DFT results

MACE-MPA-0 (machine-learned potential) predicts that RuIrNiSi6 in P3m1, No. 156 (remark: without LO-TO splitting) has a highest phonon wavenumber at q = 0 (without LO–TO splitting) of 344 cm-1.
LDA predicts that Mg14SnSb in Amm2, No. 38 has a N(E) within ~0.4 eV of E_F of 0.408 states/eV per atom.
GGA-PBE gives GaAlNP in P3m1, No. 156 (+1% biaxial strain in the (0001) plane) a strain energy per atom of 2.088 meV/atom and a mean in-plane normal stress in the tension-positive convention of 2.151 GPa.
GGA-PBE predicts that Ba3Ca in P63/mmc has a formation energy from the elements of 0.03 eV/atom.
PET-OMat-S (machine-learned potential) gives PbSnGe2 in P3m1 an elastic stiffness c44 of 20.15 GPa.
PET-MAD-S 1.6 (machine-learned potential) predicts that In2Al4N5P in P3m1 (+1% biaxial strain in the (0001) plane) has a strain energy per atom of 2.277 meV/atom and a mean in-plane normal stress in the tension-positive convention of 2.681 GPa.
LDA gives CsPbF3 in Pm-3m, No. 221 (on the lattice of CsCaF3) a computed lowest direct bandgap of 1.471 eV.
PBE+U predicts that EuRh2SiP in I4/mmm, No. 139 has a maximum atom-resolved spin moment of 6.650 μ_B.
In the lab, PdSi (Pnma) shows a volume of 14.65 Å³/atom (diffraction). r²SCAN predicts that PdSi in Fm-3m, No. 225 has a cell volume per atom of 15.9 Å^3/atom.
In the lab, GeO2 (P3221) shows a = 4.987, c = 5.652 Å (alpha-quartz type, 300 K, diffraction) and a density of 4.2797 g/cm³ (α-quartz type, 299 K, X-ray density). GGA-PBEsol predicts that α-quartz GeO2 has a length of lattice vector a of 4.987 angstrom, a cell parameter along the c axis of 5.692 angstrom, a mass density of 4.252 g/cc, an average nearest-neighbor distance of 1.754 angstrom and a shortest Ge nearest-neighbor distance of 1.754 angstrom.
GGA-PBE gives Sc2AgSn in F-43m (on the lattice of Li2AgSn) an average nearest-neighbor distance of 2.854 angstrom and a mean distance d_avg of the 8 nearest atoms from the Sc site of 2.854 angstrom.
PBEsol+D3(BJ) predicts that In4PSb2As in Pm, No. 6 has a computed energy gap of 0.00 eV.
r²SCAN predicts that Ga3Al2N5 in R3m, No. 160 (+1.5% biaxial strain in the (0001) plane, other dimensions held) has a directional harmonic mean hole mass ⟨1/m_h*⟩⁻¹ of 0.564 m0, a strain energy per atom of 7.581 meV/atom and a mean in-plane normal stress in the tension-positive convention of 7.349 GPa.
LDA predicts that NaBiSn2O6 in P4mm, No. 99 has a computed lowest direct bandgap of 1.843 eV.
GGA-PBE predicts that KBiTi2O6 in C2/m, No. 12 has a mean distance d_avg of the 5 nearest atoms from the Ti site of 1.926 angstrom.
PET-OMat-S+D3(BJ) (machine-learned potential) gives Cs2Cd3P2Se in P6/mmm, No. 191 (remark: without LO-TO splitting) a highest phonon wavenumber at q = 0 (without LO–TO splitting) of 417 cm-1.
LDA gives MoReS2Se2 in P-6m2, No. 187 a N(E) within ~0.2 eV of E_F of 0.393 states/eV per atom.
r²SCAN gives TaV3O8 in Amm2 (-1% uniaxial strain along [010]) a magnetic moment per atom of 0.33 μ_B/atom.
GGA-PBE gives MoZrC2 in P6_3mc, No. 186 (at 6 GPa) a length of lattice vector a of 3.615 angstrom, a cell parameter along the c axis of 9.687 angstrom, a mass density of 6.398 g/cc, an average nearest-neighbor distance of 2.013 angstrom and a mean distance d_avg of the 4 nearest atoms from the Zr site of 2.178 angstrom.
r²SCAN predicts that Pb3Cd3S2Se4 in P4mm, No. 99 (+1.6% biaxial strain in the (110) plane, other dimensions held) (remark: doubtful: the gap is so narrow that the bands may be crossed or inverted) has a computed lowest direct bandgap of 1.229 eV.
In the lab, Cu (Fm-3m) shows a C44 of 75.4 GPa (fcc), a Poisson's ratio of 0.35 (298 K), a longitudinal speed of sound of 5.01 km/s (298 K), a transverse speed of sound of 2325 m/s (293 K) and a Debye temperature of 315 K (3-layer polytype, calorimetric, fitted where Cm = half of 3R). GGA-PBE gives Cu in Fm-3m an elastic stiffness c44 of 78.29 GPa, a Poisson's ratio (Hill) of 0.338, a longitudinal wave velocity of the polycrystalline aggregate of 4.846 km s⁻¹, an isotropic aggregate V_S of 2.395 km s⁻¹ and a Debye temperature derived from elastic moduli of 349.9 K.
B3LYP gives Hf3Si3N8 in R3, No. 146 a computed energy gap of 4.43 eV.
vdW-DF-cx predicts that MgZn2O3 in P3m1 (+0.75% biaxial strain in the (0001) plane) has a minimum optical phonon frequency ω_min at the Γ point (imaginary modes negative) of 87.74 cm-1.
LDA (VWN) predicts that TaNbN2 in P3m1, No. 156 has a N(E) within ~0.2 eV of E_F of 0.253 states/eV per atom and a mean carrier speed at the Fermi energy of 3.296 10⁵ m/s.